First-principles data

Compound; Space group; System; Method; Volume per atom [Å³ per atom]; lab value
antifluorite Mg2Sn; Fm-3m; at 1 GPa; PBEsol; 25.0; Mg2Sn (Fm-3m) at ambient pressure: volume 25.80 Å³/atom (diffraction)
trigonal SnPdAuIn; P3m1; -; r2SCAN; 21.2; -
B2 MoW; Pm-3m; -; PBEsol; 15.5; -
CuAu-I Ga0.5Al0.5As; -; -; SCAN; 22.8; -
w-BN; P6_3mc; biaxially strained by -2.4% in the (10-10) plane; PBEsol; 5.6; unstrained BN (F-43m): volume 5.91 Å³/atom (diffraction)
D022 Al3Nb; I4/mmm; external pressure of 10 GPa; r2SCAN; 14.8; -
zinc-blende ZnTe; -; external pressure of 2 GPa; SevenNet-l3i5+D3(BJ) (machine-learned potential); 27.3; ZnTe (F-43m) at ambient pressure: volume 28.22 Å³/atom (diffraction)
BaHgO2; R-3m; -1% biaxial strain in the (0001) plane; r2SCAN; 23.6; unstrained BaHgO2 (P6322): volume 20.59 Å³/atom (diffraction)
cubic C; Fd-3m; external pressure of 15 GPa; LDA; 5.4; C (Fd-3m) at ambient pressure: volume 5.67 Å³/atom (293 K, diffraction)
Ruddlesden-Popper TiSr2O4; I4/mmm; -; PET-MAD-S 1.6 (machine-learned potential); 13.6; volume 13.58 Å³/atom (diffraction)
tetragonal Ru2AgTi; I-4m2; -; PBEsol; 14.4; -
InTe; Fm-3m; -3% biaxial strain in the (111) plane; r2SCAN; 29.3; unstrained InTe (Fm-3m): volume 29.22 Å³/atom (diffraction)